Calculated properties

According to PBEsol, tetragonal Ga2In3AgS4Se4 (P-4) (remark: doubtful: the gap is so narrow that the bands may be inverted) has an effective mass of electrons of 0.12 m₀.

According to r2SCAN, orthorhombic RbO2Cl (Cmcm) (+0.5% biaxial strain in the (001) plane) has a total (electronic + ionic) dielectric constant of 5.5.

According to PBEsol, trigonal Hg3Zn5S8 (P3m1) has an effective mass of electrons of 0.09 m₀.

At the TM level, trigonal Ga2Zn2LaSr (P-3m1) (remark: doubtful: it includes the strain energy of another functional's geometry) shows a formation energy from the elements of -0.45 eV per atom.

At the r2SCAN level, monoclinic ZnCaSi (C2/m) shows an avg. NN distance at the Si site (4 neighbors) of 2.579 Å.

At the PET-MAD-S 1.6+D3(BJ) (machine-learned potential) level, monoclinic HgCd2Mg2SeTe4 (Cm) shows an atomic volume of 32.7 A^3/atom.

At the rMS-RPBEl level, orthorhombic HfS2 (Pca21) shows a calculated bandgap of 1.41 eV. Experimentally, HfS2 (CdI2-type layered hexagonal, P-3m1) has a band gap of 2.01 eV (single crystal, 300 K, optical absorption).

According to r²SCAN+D4, orthorhombic AlIn2BP4 (Amm2) has a calculated minimum direct band gap of 0.552 eV.

At the HSE06 level, tetragonal ZnMgLi2As2 (P-4m2) (remark: without LO-TO splitting) shows a maximum zone-center phonon frequency (no LO-TO splitting) of 408 cm-1.

At the DD-r²SCANH level, cubic SrO (F-43m) (on the lattice of BaO) shows a calculated bandgap of 4.81 eV. In the lab, unstrained SrO (Fm-3m) shows a band gap of 5.8 eV.

According to PBEsol, hexagonal ZnNaAs (P63/mmc) has a calculated bandgap of 0.42 eV.

According to PET-OMAD-S (machine-learned potential), trigonal HgSnS2 (P3m1) (remark: doubtful: it relaxed to a cell whose proportions differ from the given one's by over 8%; without LO-TO splitting) has a maximum zone-center phonon frequency (no LO-TO splitting) of 341 cm-1.

At the PBEsol level, trigonal SnSi5 (P3m1) (+1.5% biaxial strain in the (0001) plane) shows an atomic volume of 22.7 A^3/atom.

At the PBEsol level, CoCu5 (P4/mmm) (+1.5% uniaxial strain along [001]) shows a magnetization M of 0.27 μ_B/atom.

According to HSE06, Ti3B4 (Immm) (remark: doubtful: it includes the strain energy of another functional's geometry) has a formation energy from the elements of -1.04 eV per atom.

According to HISS+SOC, hexagonal MoTi3N4 (P-6m2) has a calculated bandgap of 0.00 eV.

At the PET-OMAD-S (machine-learned potential) level, tetragonal HgCa2NAs (P4/mmm) shows a formation energy from the elements of -0.69 eV per atom.

At the r2SCAN level, rhombohedral Sr4N2HCl (R-3m) shows a total (electronic + ionic) dielectric constant of 15.8.

According to SevenNet-0 (machine-learned potential), cubic GaCu2Zr (Fm-3m) has a minimum optical phonon frequency ω_min at the Γ point (imaginary modes negative) of 104.2 cm-1.

At the vdW-DF3-opt2 level, monoclinic AlRhI6 (C2) (remark: doubtful) shows a hole effective mass (harmonic mean over directions) of 1.570 m₀.

At the AM05 level, ScTiZr6Cu4 (I4mm) (remark: doubtful: it includes the strain energy of another functional's geometry) shows a formation energy from the elements of -0.11 eV per atom.

According to GW (G0W0@r²SCAN), trigonal MgAs2O6 (P-31m) has a calculated minimum direct band gap of 6.214 eV.

According to r2SCAN, MgCdSi2S6 (R3) has a ⟨ε_∞⟩ of 7.053 and a long-wavelength index of refraction (isotropic average) of 2.656.

At the rVV10 level, rhombohedral In3BiTe6 (R3m) shows an atomic volume of 33.2 A^3/atom.

At the r²SCAN+D3(BJ)-ATM level, tetragonal Mg5S4Te (I-4m2) (-2% biaxial strain in the (001) plane) (remark: without LO-TO splitting) shows a maximum zone-center phonon frequency (no LO-TO splitting) of 409 cm-1.

At the HSE06 level, trigonal SnTl2STe2 (P3m1) shows a formation energy from the elements of -0.21 eV per atom.

At the AM05 level, tetragonal Ag5MgSr (I-4m2) (remark: doubtful: it includes the strain energy of another functional's geometry) shows a formation energy from the elements of -0.18 eV per atom.

At the r2SCAN level, trigonal VMnInCl6 (P312) shows an atomic volume of 25.0 A^3/atom.

According to TM, orthorhombic Cd2MgSe2Te (Imm2) has a calculated minimum direct band gap of 1.248 eV.

According to r2SCAN, monoclinic Au2AgTeSe3I (Cm) has a calculated bandgap of 0.92 eV.

According to PBEsol, orthorhombic GaO (Imm2) (-1% uniaxial strain along [010]) has a minimum optical phonon frequency ω_min at the Γ point (imaginary modes negative) of 146.6 cm-1, a ⟨ε_∞⟩ of 4.559 and a long-wavelength index of refraction (isotropic average) of 2.135.

According to r2SCAN, wurtzite AlP (P63mc) has an atomic volume of 20.5 A^3/atom.